DFT results

With rMS-RPBEl, we obtain for tetragonal Ba2Ga3Al4Ge in P-4m2 (biaxially strained by +4.5% in the (001) plane) a density of states within about 0.2 eV of the Fermi energy of 0.316 states/eV per atom.
With MS2, we obtain for BaCuTe2 in P4/nmm (+1% biaxial strain in the (001) plane) a calculated VBM–CBM gap of 0.00 eV.
Calculations on tetragonal YbAsO4 (ytterbium arsenate) in I41/amd (ε_[001] = -3%, uniaxial) with HSE yield an average volume per atom of 12.4 Å3/atom. Measurements on unstrained YbAsO4 (I41/amd) find a volume of 12.64 Å³/atom (293 K, diffraction).
Calculations on monoclinic C4H5ClN2O4 in P21/c (at a pressure of 4.5 GPa) with rVV10 yield an average volume per atom of 8.7 Å3/atom. Measurements on C4H5ClN2O4 (P21/c) at ambient pressure find a volume of 10.63 Å³/atom (294 K, diffraction).
With GGA-PBEsol, we obtain for PdS5 in C2/m a d_avg (S site to first-shell neighbours) of 2.305 Å.
Calculations on tetragonal Ca5In4Sn in P4/mmm with GGA-PBEsol yield an average volume per atom of 27.3 Å3/atom.
With revTPSS, we obtain for orthorhombic Mg2Ni2Al in Immm a density of states within about 0.2 eV of the Fermi energy of 0.441 states/eV per atom.
With GGA-PBEsol, we obtain for orthorhombic BaAg2ZnSi in Imm2 a density of states within about 0.2 eV of the Fermi energy of 0.347 states/eV per atom.
With HSE, we obtain for orthorhombic Pb3LaSe4 in Cmmm a density of states within about 0.2 eV of the Fermi energy of 0.276 states/eV per atom.
Calculations on tetragonal Ag2LiSbSe4 in I-42m with WC yield an average volume per atom of 26.8 Å3/atom.
Calculations on HfTiNb2Se2Te6 in P1 with r²SCAN+D3(BJ) yield a density of 6.953 g/cm³, an avg. NN distance r_NN of 2.687 Å, a unit-cell edge length a of 7.428 Å, a unit-cell parameter b of 7.433 Å, a c of 7.614 Å and an average distance from the Nb site to its 6 nearest neighbors of 2.745 Å.
Calculations on CdI2-type hafnium disulfide (ε_[0001] = -1%, uniaxial) with LDA yield a calculated E_g^dir of 1.760 eV.
With r²SCAN, we obtain for Ta5Ga3 in I4/mcm (+1.6% biaxial strain in the (110) plane, other dimensions held) an avg. NN distance r_NN of 2.689 Å, a shortest Ga–X distance (X in the first shell) of 2.589 Å and a maximum first-shell bond length around gallium of 2.992 Å.
Calculations on rhombohedral AlB4P3As2 in R3m with r²SCAN yield a unit-cell edge length a of 3.394 Å, a c of 42.39 Å, a density of 3.688 g/cm³ and an avg. NN distance r_NN of 2.020 Å.
Calculations on cubic Pb2AlNbO6 in Fm-3m with MS0 yield an average volume per atom of 12.1 Å3/atom.
Calculations on tetragonal Ni6SiGe in P4/mmm (ε_[100] = +2%, uniaxial) with r²SCAN yield an average volume per atom of 10.8 Å3/atom.